cubic NaCu<sub>2</sub> (#227), on the lattice of NaPt2 | DFT-PBEsol | bulk modulus B<sub>0</sub>: 32 GPa
NbVO5 (Pnma), +2.4% biaxial strain in the (001) plane | MACE-MPA-0+D3(BJ) (machine-learned potential) | ΔE vs. the undeformed cell: 8.713 meV per atom | ⟨σ<sub>∥</sub>⟩ (tension positive): 3.344 GPa
CuAu-type copper indium sulfide | DFT-r2SCAN | bulk modulus B<sub>0</sub>: 74 GPa; vs experiment: CuInS2 (I-42d): bulk modulus = 75 GPa
rhombohedral AsSb<sub>3</sub>Se<sub>3</sub>Te<sub>3</sub> (#160) | optB88-vdW (remark: doubtful: it includes the strain energy of another functional's geometry) | formation energy: -0.12 eV/atom
cubic cesium fluoride (CsF) (#216) | B3PW91 | theoretical VBM–CBM gap: 7.05 eV; vs experiment: CsF (Fm-3m): band gap = 9.9 eV
tetragonal BeZnSe<sub>2</sub> (#122) | DFT-PBE | direction-averaged hole mass m<sub>h</sub> (harmonic mean): 0.331 m₀
monoclinic Pt<sub>2</sub>Ni<sub>2</sub>GeSi<sub>3</sub> (#6), +2% uniaxial strain along [100] | DFT-PBE | atomic volume: 14.2 Å3/atom
In2AlN2As (Imm2) | MACE-MPA-0 (machine-learned potential) | lowest zone-center optical phonon frequency (negative if imaginary): 95.37 cm-1
trigonal NbSi<sub>4</sub>C<sub>3</sub>Ge<sub>2</sub> (#156) | DFT-r2SCAN | near-Fermi-level density of states (DOS, window half-width ≈ 0.2 eV): 0.290 states/eV per atom
CdHgPCl (Pmm2) | r²SCAN+rVV10 (remark: doubtful) | direction-averaged hole mass m<sub>h</sub> (harmonic mean): 0.483 m₀
B20 nickel monosilicide (#198), +2.4% biaxial strain in the (001) plane | rSCAN | near-Fermi-level density of states (DOS, window half-width ≈ 0.2 eV): 0.284 states/eV per atom
tetragonal In<sub>2</sub>NiSn (#123) | DFT-PBE | atomic volume: 21.2 Å3/atom
rhombohedral Sb (R-3m) | PBE+D3 | theoretical VBM–CBM gap: 0.00 eV; vs experiment: Sb (amorphous): band gap = 0.1 eV
rhombohedral Li<sub>2</sub>Ga<sub>2</sub>Se<sub>3</sub>Te (#160) | PBE+D3(BJ) | formation energy: -0.38 eV/atom
orthorhombic SiGe (#25), +1.5% biaxial strain in the (001) plane | B3LYP | theoretical direct band gap: 1.633 eV
Ga3ScO6 (R3) | SevenNet-l3i5 (machine-learned potential) | lowest zone-center optical phonon frequency (negative if imaginary): 145.4 cm-1
CdO (Fm-3m) | DFT (LDA) | maximum zone-centre vibrational frequency of the computational cell: 435.9 cm-1
trigonal CoRhAl (#156) | SevenNet-0 (machine-learned potential) | Voigt–Reuss–Hill shear modulus: 48.61 GPa | isotropic Young's modulus in the Voigt–Reuss–Hill (VRH) scheme: 132.8 GPa | C11: 239.4 GPa | C12: 143.9 GPa | C13: 106.2 GPa | C33: 295.0 GPa
trigonal BaMg<sub>2</sub>Bi<sub>2</sub> (#164) | DFT-PBE | theoretical direct band gap: 0.598 eV
Co3Ni2Ru (P-3m1) | DFT-PBE | near-Fermi-level density of states (DOS, window half-width ≈ 0.2 eV): 1.291 states/eV per atom | degree of spin polarisation around E<sub>F</sub>: -44.97 % | maximum spin magnetic moment on a single atom: 1.814 Bohr magnetons
rhombohedral CuSnF<sub>6</sub> (#148), +2% uniaxial strain along [0001], other dimensions held | DFT-PBEsol | average nearest-neighbor distance ⟨d<sub>NN</sub>⟩: 1.996 Å | minimum distance from Sn to its nearest neighbors: 1.994 Å | maximum first-shell bond length around tin: 1.994 Å
Sc2PbSnO6 (P4/mmm) | DFT (LDA) (remark: doubtful) | near-Fermi-level density of states (DOS, window half-width ≈ 0.2 eV): 0.711 states/eV per atom
Rb2Te (P63/mmc), at 1.5 GPa | SCAN | theoretical direct band gap: 2.487 eV
TiO2 (P42/nmc) | r²SCAN0 | theoretical VBM–CBM gap: 5.09 eV; vs experiment: TiO2 (anatase, I41/amd): band gap = 3.2 eV